{"compound": "Hf8PTe7Se32", "space_group": "C2/m", "method": "vdW-DF-cx", "calculated energy gap [eV]": 0.00}
{"compound": "corundum-type Mg4Ta2O9", "space_group": "P-3c1", "method": "evGW0", "calculated energy gap [eV]": 7.30}
{"compound": "CdSc2Se4", "space_group": "Fd-3m", "method": "HSE06 hybrid DFT", "calculated energy gap [eV]": 1.36}
{"compound": "Na2AgF4", "space_group": "P21/c", "method": "HSE06 hybrid DFT", "calculated energy gap [eV]": 3.07}
{"compound": "CsGaP", "space_group": "Immm", "method": "HSEsol", "calculated energy gap [eV]": 0.27}
{"compound": "AgBSe2", "space_group": "I-42d", "method": "HSE06 hybrid DFT", "calculated energy gap [eV]": 2.65}
{"compound": "CsAsBr4", "space_group": "P-1", "method": "HSE06 hybrid DFT", "calculated energy gap [eV]": 3.45}
{"compound": "Zr2CuGe4", "space_group": "Cmcm", "method": "r²SCAN+rVV10", "calculated energy gap [eV]": 0.00}
{"compound": "Ti2V2SiC3", "space_group": "P6_3/mmc", "method": "r2SCAN meta-GGA", "calculated energy gap [eV]": 0.00}
{"compound": "HgZn3Se4", "space_group": "Pmn2_1", "method": "HSE06 hybrid DFT", "calculated energy gap [eV]": 1.70}
{"compound": "AlGe", "space_group": "P21/c", "method": "r2SCAN meta-GGA", "calculated energy gap [eV]": 0.63}
{"compound": "Rb4LuBi(IO3)10", "space_group": "C2", "method": "r²SCANh", "calculated energy gap [eV]": 4.38}
{"compound": "NaZnAs", "space_group": "P4/nmm", "method": "HSE06 hybrid DFT", "calculated energy gap [eV]": 1.22}
{"compound": "AgMgCl3", "space_group": "R-3", "method": "an optimally tuned hybrid with spin-orbit coupling", "calculated energy gap [eV]": 6.32}
{"compound": "Mo3Mn3B4", "space_group": "Amm2", "method": "r2SCAN meta-GGA", "calculated energy gap [eV]": 0.00}
{"compound": "LaY11In12S36", "space_group": "Pm", "method": "HSE06+D3", "calculated energy gap [eV]": 3.05}
{"compound": "InS", "space_group": "P63/mmc", "method": "HSE06 hybrid DFT", "calculated energy gap [eV]": 1.63, "measured": "InS (orthorhombic, Pnnm): band gap = 1.9 eV"}
{"compound": "CaB6", "space_group": "Pm-3m", "method": "r2SCAN meta-GGA", "calculated energy gap [eV]": 0.00, "measured": "band gap = 1.15 eV (cubic hexaboride, single crystal, ARPES combined with RIXS and x-ray absorption)"}
{"compound": "Zr26TiO54", "space_group": "Fm-3m", "method": "HSE06 hybrid DFT", "calculated energy gap [eV]": 3.79}
{"compound": "YAgTeS", "space_group": "P2_1", "method": "HSE06 hybrid DFT", "calculated energy gap [eV]": 1.49}
{"compound": "Ag8Cd15Al8IrO32", "space_group": "I-4", "method": "HSE06 hybrid DFT", "calculated energy gap [eV]": 0.00}
{"compound": "chalcopyrite MgGeAs2", "method": "G0W0 with spin-orbit coupling", "calculated energy gap [eV]": 1.63}
{"compound": "hexagonal Gd2O2S", "space_group": "P-3m1", "method": "HSE06 hybrid DFT", "calculated energy gap [eV]": 4.11, "measured": "optical gap = 4.6 eV (roughly, at an unstated temperature)"}
{"compound": "Mg15SnTe8S8", "space_group": "C2", "method": "HSEsol", "calculated energy gap [eV]": 2.10}
{"compound": "InNb3O9", "space_group": "P2_1/m", "method": "r²SCAN+rVV10", "calculated energy gap [eV]": 3.05}
{"compound": "ZrGe2O6", "space_group": "P42/mnm", "method": "G0W0 with spin-orbit coupling", "calculated energy gap [eV]": 5.01}
{"compound": "rutile TiO2", "space_group": "P42/mnm", "method": "r²SCAN+rVV10", "calculated energy gap [eV]": 2.22, "measured": "band gap = 3.0 eV (rutile, bulk)"}
{"compound": "AgGa5S8", "space_group": "F-43m", "method": "DD-r²SCANH with spin-orbit coupling", "calculated energy gap [eV]": 1.21}
{"compound": "hexagonal FeInO3", "space_group": "P63/mmc", "method": "r²SCAN+U", "calculated energy gap [eV]": 2.03}
{"compound": "Ag8Cu8Hg8FeGe7S32", "space_group": "I-4", "method": "r2SCAN meta-GGA", "calculated energy gap [eV]": 0.00}
{"compound": "NiSnO3", "space_group": "R-3", "method": "r²SCAN+U", "calculated energy gap [eV]": 2.43}
{"compound": "Hf15ReO32", "space_group": "P1", "method": "HSE06 hybrid DFT", "calculated energy gap [eV]": 3.22}